Cr3Si-type Ti₃Pt, In_{Ti} center, site fraction 1/24 by r²SCAN -> unit-cell edge length a 5.038 Å, average bond length at the dopant site (14 nearest neighbors) 2.967 Å, relative variation of the volume per atom 0.909 %
NaLiZnO2 in C2/m by r²SCAN -> unit-cell edge length a 10.74 Å, unit-cell parameter b 3.246 Å, unit cell dimension c 6.705 Å
La5TlSe4 in I4/m by r²SCAN -> unit-cell edge length a 9.827 Å, unit cell dimension c 6.192 Å, density 6.747 g/cm3, average nearest-neighbor distance 3.074 Å, average distance d_avg from Se to the 6 nearest atoms 3.095 Å
LaAgSeTe in P2₁/c by r²SCAN -> unit-cell edge length a 6.860 Å, unit-cell parameter b 8.029 Å, unit cell dimension c 7.912 Å
Au₄In₁₀Bi in P1̄ by r²SCAN -> unit-cell edge length a 4.688 Å, unit-cell parameter b 8.253 Å, unit cell dimension c 10.92 Å
Yb₂Pd₂In in P4/mbm, Mg_{In} center, site fraction 1/6 by r²SCAN -> unit-cell edge length a 7.488 Å, unit cell dimension c 3.884 Å, average bond length at the dopant site (4 nearest neighbors) 2.892 Å, relative variation of the volume per atom 0.103 %
Ce₂Si₇ in Cmmm, In_{Si} center (4-fold site), site fraction 1/28 by r²SCAN -> unit-cell edge length a 7.118 Å, unit-cell parameter b 9.945 Å, unit cell dimension c 4.472 Å, average bond length at the dopant site (4 nearest neighbors) 2.710 Å, relative variation of the volume per atom 1.912 %
HZn₂BO₄ in P2₁, Fe_{Zn} center (site 2 of 2), site fraction 1/8 by HSE -> unit-cell edge length a 5.834 Å, unit-cell parameter b 4.936 Å, unit cell dimension c 7.093 Å, average bond length at the dopant site (4 nearest neighbors) 2.003 Å, relative variation of the volume per atom 0.585 %
L12 TiPt₃ in Pm3̄m, W_{Ti} center, site fraction 1/8 by r²SCAN -> unit-cell edge length a 3.925 Å, average bond length at the dopant site (12 nearest neighbors) 2.766 Å, relative variation of the volume per atom 0.277 %
wolframite-type gallium orthotantalate in P2/c, Zn_{Ta} center, site fraction 1/4 by r²SCAN -> unit-cell edge length a 4.536 Å, unit-cell parameter b 5.620 Å, unit cell dimension c 5.011 Å, average bond length at the dopant site (6 nearest neighbors) 2.043 Å, relative variation of the volume per atom 0.401 %
orthorhombic perovskite strontium zirconium trioxide in Pnma, C_{O} center (site 1 of 2), site fraction 1/24 by HSE -> unit-cell edge length a 5.818 Å, unit-cell parameter b 8.321 Å, unit cell dimension c 5.773 Å, average bond length at the dopant site (2 nearest neighbors) 2.261 Å, relative variation of the volume per atom 1.357 %
Sr2CuO2BrI in I4mm by r²SCAN -> unit-cell edge length a 4.006 Å, unit cell dimension c 19.32 Å, density 5.114 g/cm3, average nearest-neighbor distance 2.524 Å, average distance d_avg from Br to the 5 nearest atoms 3.144 Å
HgSbP in P3m1 by r²SCAN -> unit-cell edge length a 3.863 Å, unit cell dimension c 5.842 Å
Mg₁₄YSc in P4/mmm, In_{Mg} center (next to 8 Mg), 7.14% In-doped by r²SCAN (remark: doubtful: the k-mesh, or the interpolation on it, may be too coarse) -> unit-cell edge length a 6.959 Å, unit cell dimension c 7.611 Å, average bond length at the dopant site (8 nearest neighbors) 3.032 Å, relative variation of the volume per atom -0.644 %
Mg₂Mo₃O₈ in P6₃mc by r²SCAN -> unit-cell edge length a 5.752 Å, unit cell dimension c 10.34 Å; vs experiment: a = 5.763, c = 9.877 Å (293 K, diffraction)
CaCu₂O₃ in Pmmn by r²SCAN -> unit-cell edge length a 4.086 Å, unit-cell parameter b 10.07 Å, unit cell dimension c 3.561 Å; vs experiment: a = 9.949 Å (orthorhombic buckled two-leg ladder, 10 K, Pmmn setting, neutron powder diffraction, on the paper's own axes)